Calculated properties

Compound  Symmetry  System  experimental value  Functional  Calculated bandgap energy [eV]
half-Heusler IrNbSn  -  -  -  N12-SX  1.37
Mg3ZnSn2O8  R-3m  -  -  GGA-PBEsol  1.25
Se2Sr3Te  P-3m1, No. 164  -  -  TM  1.77
Ge2HfSb2Zr  P4mm, No. 99  -  -  HSE  0.00
lanthanum ruthenium carbide (LaRuC2)  Amm2, No. 38  using the LaCoC2 cell parameters  -  BEEF-vdW  0.00
cadmium thallium chloride (CdTlCl)  P4/nmm, No. 129  -  -  HSE12  0.00
SSe2Sr3  Immm, No. 71  -  -  HSE  3.08
InS6Sb2Sc  R3m, No. 160  +3% biaxial strain parallel to (0001)  -  rMS-RPBEl  0.69
BiK2S3SeY  Pm, No. 6  -  -  HSE  2.69
lead selenide (PbSe2)  I4/mcm, No. 140  -  -  LC-ωPBE  4.47
Ga4Se3Te3  P1, No. 1  -  -  DFT-LDA  0.98
C3S2  Cmce, No. 64  2 GPa  -  HSE06+D3  2.25
PRuSe  P2_1/c, No. 14  +2.25% biaxial strain parallel to (001)  -  GGA-PBEsol  0.46
trigonal Se  P3121  -1% biaxial strain in the (10-10) plane  unstrained Se (hexagonal selenium, P3121): band gap = 1.8 eV (quoted experimental value)  r2SCAN+D3(BJ)  1.18
CoIO6Sr  P312, No. 149  -  -  HSE  4.40
Ca3GaO  Pm-3m  +0.8% biaxial strain in the (001) plane  -  r²SCAN  0.00